DFT results

1. Mg2SiGeO6 [C2/m]: DFT (r2SCAN) average volume per atom 8.6 Å3/atom
2. Hf2TiCoV4Ge4 [Amm2, No. 38], at a pressure of 10 GPa: PET-OMat-S (machine-learned potential) average volume per atom 14.7 Å3/atom
3. MgTaN2 [R-3m, No. 166]: r2SCAN+SOC average volume per atom 10.4 Å3/atom
4. CuCdZnO3 [P-3m1, No. 164]: DFT (r2SCAN) average volume per atom 10.6 Å3/atom
5. bulk Janus 3R-MoSSe: GFN1-xTB (tight binding) (remark: doubtful: it relaxed to a cell whose proportions differ from the given one's by over 8%) average volume per atom 18.8 Å3/atom
6. Ca2ScIO6 [R3, No. 146]: DFT (r2SCAN) average volume per atom 13.2 Å3/atom
7. CdZn3SeS2Te [Cm, No. 8]: PET-OMAD-S (machine-learned potential) average volume per atom 23.4 Å3/atom
8. TiMoN [Imma, No. 74]: SevenNet-l3i5 (machine-learned potential) (remark: doubtful: it relaxed to a cell whose proportions differ from the given one's by over 8%) average volume per atom 12.1 Å3/atom
9. Cu3WAs2 [P-4m2, No. 115]: DFT (PBEsol) average volume per atom 14.4 Å3/atom
10. CaFe2O4-type strontium scandate: SevenNet-l3i5 (machine-learned potential) average volume per atom 12.8 Å3/atom
11. indium(I) bromide [Cmcm, No. 63]: AM05 average volume per atom 31.7 Å3/atom; vs experimental value: volume 32.67 Å³/atom (diffraction)
12. calcium peroxide [C2/c, No. 15], -3% (001) biaxial strain: DFT (PBEsol) average volume per atom 11.7 Å3/atom